hexagonal TiYN2 [#194] was studied in DFT (r2SCAN), where its volume per atom equals 12 Å3/atom.
Within DFT (r2SCAN), triclinic GeSi2O2 [#1] is found to have a volume per atom of 17 Å3/atom.
Within DFT (r2SCAN), rhombohedral nickel titanium (TiNi) [#160] is found to have a volume per atom of 13 Å3/atom. Experimentally, TiNi (P21/m) has a volume of 13.64 Å³/atom (diffraction).
Within DFT (r2SCAN), rhombohedral Sr5O3 [#166] is found to have a volume per atom of 25 Å3/atom.
Within r2SCAN+U, triclinic MnY3O6 [#1] is found to have a volume per atom of 13 Å3/atom.
Within DFT (r2SCAN), monoclinic RuCa3O5 [#9] is found to have a volume per atom of 13 Å3/atom.
tetragonal Al3RuCr [#129] was studied in DFT (r2SCAN), where its volume per atom equals 14 Å3/atom.
MgB3C2N [C2/c] was studied in DFT (r2SCAN), where its volume per atom equals 10 Å3/atom.
Within DFT (r2SCAN), Zr5GaBi [I4/mmm] is found to have a volume per atom of 22 Å3/atom.
Within hybrid DFT (HSE06), Mg3Mn2N4 [Pmmn] is found to have a volume per atom of 10 Å3/atom.
PdNbO4 [Imm2] was studied in DFT (r2SCAN), where its volume per atom equals 15 Å3/atom.
trigonal TiMgTe [#156] was studied in r2SCAN+rVV10, where its volume per atom equals 28 Å3/atom.
Within vdW-DF-cx, tetragonal palladium(II) disulfate (PdS2O7) [#87] is found to have a volume per atom of 15 Å3/atom.
Within DFT (r2SCAN), tetragonal Mg5La3Ca [#141] is found to have a volume per atom of 31 Å3/atom.
Within r2SCAN+rVV10, Ag5TiS4 [P-1] is found to have a volume per atom of 19 Å3/atom.
triclinic SnAuF3 [#2] was studied in r2SCAN+rVV10, where its volume per atom equals 15 Å3/atom.
rock-salt hafnium monocarbide (NSP calculation) was studied in DFT (r2SCAN), where its volume per atom equals 12 Å3/atom.
Within DFT (r2SCAN), triclinic TaSrSO7 [#1] is found to have a volume per atom of 13 Å3/atom.
hexagonal PdMg3La3Ge2 [#189] was studied in DFT (r2SCAN), where its volume per atom equals 25 Å3/atom.
orthorhombic InScSr3Sb4 [#19] was studied in DFT (r2SCAN), where its volume per atom equals 34 Å3/atom.
Within DFT (r2SCAN), rhombohedral NbAg2O3 [#148] is found to have a volume per atom of 15 Å3/atom.
Within DFT (r2SCAN), hexagonal RhCrP [#189] is found to have a volume per atom of 13 Å3/atom.
hexagonal ZrB3 [#189] was studied in DFT (r2SCAN), where its volume per atom equals 9 Å3/atom.
Within DFT (r2SCAN), trigonal YLa3O6 [#164] is found to have a volume per atom of 16 Å3/atom.